First-principles data

Cu1 O3 V1 [Cmcm] | HISS (remark: doubtful) | calculated E$_{g}$: 2.03 eV
Li3Ti3Ir3SnSi2 [Imm2], +2.25% biaxial strain in the (100) plane | HSE06 | calculated E$_{g}$: 1.66 eV
Au4 S6 Si1 Sn1 [Cm] | evGW0@r2SCAN | calculated E$_{g}$: 2.35 eV
orthorhombic lanthanum scandium oxide [Pnma], +2.4% strain along the [010] axis, no transverse cell relaxation | evGW0@r2SCAN | calculated E$_{g}$: 7.08 eV [expt.: unstrained LaScO3 (Pnma): band gap = 6.0 eV (onset of optical conductivity)]
Cd1 Pb6 S1 Te6 [R3m], (0001) in-plane biaxial strain of +1.5%, no out-of-plane cell relaxation | r2SCAN | calculated E$_{g}$: 0.92 eV
Ni2MnCu [C2/c] | HISS (remark: not the ground state) | calculated E$_{g}$: 0.00 eV
Ga1 Na1 Se2 [I4/mcm] | DD-RSH-CAM | calculated E$_{g}$: 3.10 eV
Sc2GaP [Cmcm], +1% biaxial strain in the (001) plane, other dimensions held | HSE06 | calculated E$_{g}$: 0.00 eV